Simulation summary

Task: estimate the MACE-MPA-0 (machine-learned potential) result for lithium hafnate (Li<sub>2</sub>HfO<sub>3</sub>) (C2/m, no. 12).
Answer: cell volume per atom 10.8 Å³ per atom

Q: What does PET-MAD-S 1.6+D3(BJ) (machine-learned potential) give for NaBiS2 (Fdd2)?
A: The cell volume per atom is 23.1 Å³ per atom.

Q: What does PET-OMAD-S (machine-learned potential) give for Mo2C (Pbcn)?
A: The cell volume per atom is 12.2 Å³ per atom.

Q: What does PBEsol give for γ''-NbNi<sub>3</sub>?
A: The cell volume per atom is 11.9 Å³ per atom.
Experiment gives NbNi3 (I4/mmm) a volume of 12.14 Å³/atom (diffraction).

Task: estimate the PET-OMat-S (machine-learned potential) result for CdMgSe<sub>2</sub> (Pmn2<sub>1</sub>, no. 31).
Answer: cell volume per atom 28.4 Å³ per atom

Task: estimate the PBEsol result for CaGe<sub>2</sub>HfMg (Cmmm, no. 65).
Answer: cell volume per atom 20.2 Å³ per atom

Task: estimate the PBE result for AsGa<sub>2</sub>Sb (Pmc2<sub>1</sub>, no. 26).
Answer: cell volume per atom 26.8 Å³ per atom

Task: estimate the PET-OMAD-S (machine-learned potential) result for Mg<sub>3</sub>Se<sub>2</sub>Te<sub>2</sub>Zn (Cmmm, no. 65).
Answer: cell volume per atom 22.6 Å³ per atom

Q: What does rev-vdW-DF2 give for AsH<sub>5</sub>O<sub>10</sub>P<sub>2</sub> (P-1, no. 2)?
A: The cell volume per atom is 9.7 Å³ per atom.

Q: What does LDA give for As<sub>3</sub>K<sub>4</sub>Mg<sub>4</sub>Sb (I4mm, no. 107)?
A: The cell volume per atom is 26.5 Å³ per atom.

Q: What does PBEsol give for Ba2TiO4 (I4/mmm)?
A: The cell volume per atom is 15.1 Å³ per atom.
In experiments on Ba2TiO4 (P21/c), the volume is 17.61 Å³/atom (diffraction).

Task: estimate the r2SCAN result for K2TeO3 (P-3).
Answer: cell volume per atom 20.1 Å³ per atom
In experiments on K2TeO3 (P-3), the volume is 20.11 Å³/atom (diffraction).